Simulation summary

MACE-MPA-0 (machine-learned potential) run on NaTl-type InNa, biaxially strained by -1.2% in the (001) plane finished: energy relative to the unstrained cell = 0.405 meV/atom, mean in-plane stress, positive in tension = -0.206 GPa
PBEsol run on HgK₄P₂ (space group R3̄m, No. 166) (remark: without LO-TO splitting) finished: top optical phonon = 328 cm⁻¹ [expt.: highest zone-centre phonon = 341 cm⁻¹ (powder, far-infrared absorption)]
r2SCAN run on Ru₃Nb₂Ti (space group P4/mmm, No. 123) finished: density of states within about 0.2 eV of the Fermi level = 0.932 states/eV per atom
PET-OMat-S (machine-learned potential) run on GaB₃P₄ (space group P4̄3m, No. 215) finished: mean lattice thermal conductivity at 300 K = 78.29 W/(m K), mean lattice thermal conductivity at 300 K with a single isotope of each element = 85.51 W/(m K)
LDA run on TaRu₂Nb (space group Fm3̄m, No. 225) (remark: without LO-TO splitting) finished: top optical phonon = 147 cm⁻¹
PET-OMat-S (machine-learned potential) run on B1 SrS finished: volume = 27.9 Å³ per atom [expt.: volume = 27.14 Å³/atom (diffraction)]
GFN1-xTB (tight binding) run on alpha-Ti (space group P6₃/mmc, No. 194), biaxially strained by -1.6% in the (0001) plane finished: energy relative to the unstrained cell = 8.090 meV/atom, mean in-plane stress, positive in tension = -4.629 GPa
PBEsol run on CsCl-type LuAu finished: volume = 21.0 Å³ per atom [expt.: volume = 21.35 Å³/atom (diffraction)]
PBE run on antifluorite Ir₂P finished: energy of formation = -0.40 eV per atom
r2SCAN run on Zn₃V (space group Pm3̄m, No. 221), 4 GPa finished: calculated band gap = 0.00 eV
r2SCAN run on TiZr₃N₄ (space group Pm3̄m, No. 221) finished: electron-phonon coupling constant λ = 1.045, electrons' mean free path at 300 K = 3.033 nm
HSE06@PBE run on GeSiC2 (space group P-4m2), -1% uniaxial strain along [001] finished: calculated band gap = 2.44 eV
r2SCAN run on nitratine (NaNO3) (space group R-3c), at 7.5 GPa finished: volume = 10.4 Å³ per atom [expt.: NaNO3 (R-3c) at ambient pressure: volume = 12.48 Å³/atom (293 K, diffraction)]
PBEsol run on InNaO₂ (space group R3̄m, No. 166), uniaxial strain ε = -2.25% along [0001] finished: volume = 12.2 Å³ per atom
PBEsol run on Al₂GaN₃ (space group I4/mmm, No. 139), biaxially strained by -1.5% in the (100) plane finished: Poisson's ratio (Hill average) = 0.198, longitudinal speed of sound in a polycrystal = 10.21 km/s, transverse speed of sound in a polycrystal = 6.262 km/s, elastic Debye temperature = 1009 K
GW (G₀W₀@PBE) run on wurtzite MgTe finished: calculated band gap = 3.71 eV [expt.: band gap = 3.49 eV (β, wurtzite, direct)]
LDA run on half-Heusler PtLuSb (space group F4̄3m, No. 216) finished: volume = 21.7 Å³ per atom
PBEsol run on Na₄HCl₃ (space group Pm3̄m, No. 221) finished: elastic Debye temperature = 335.7 K
PBE0@PBE run on antiperovskite AuK₃O, -1.5% biaxial strain parallel to (001), zero out-of-plane strain finished: calculated band gap = 2.56 eV
PBEsol run on L11 CuPt, biaxially strained by +3% in the (0001) plane finished: volume = 13.9 Å³ per atom
r2SCAN run on cubic Na3SbSe4 (space group I-43m), +0.5% biaxial strain in the (001) plane finished: density = 3.983 g/cm³, mean distance to the nearest neighbour = 2.713 Å, shortest distance from Sb to its first shell of neighbours = 2.493 Å, longest distance from Sb to its first shell of neighbours = 2.493 Å, strain normal to the (001) plane = -0.418 %
PET-OMat-S (machine-learned potential) run on GaAlN2 (space group P4/mmm), -2% uniaxial strain along [001] finished: volume = 9.0 Å³ per atom
LDA (VWN) run on rock-salt LaP (space group Fm3̄m, No. 225), uniaxial strain ε = +1.5% along [001] finished: density of states within about 0.2 eV of the Fermi level = 0.095 states/eV per atom
PBEsol run on LaPS₄ (space group I4̄, No. 82) finished: density = 4.020 g/cm³, mean distance to the nearest neighbour = 2.214 Å, lattice constant a = 7.092 Å, lattice constant c = 4.896 Å, mean distance from the La site to its 4 nearest neighbours = 3.089 Å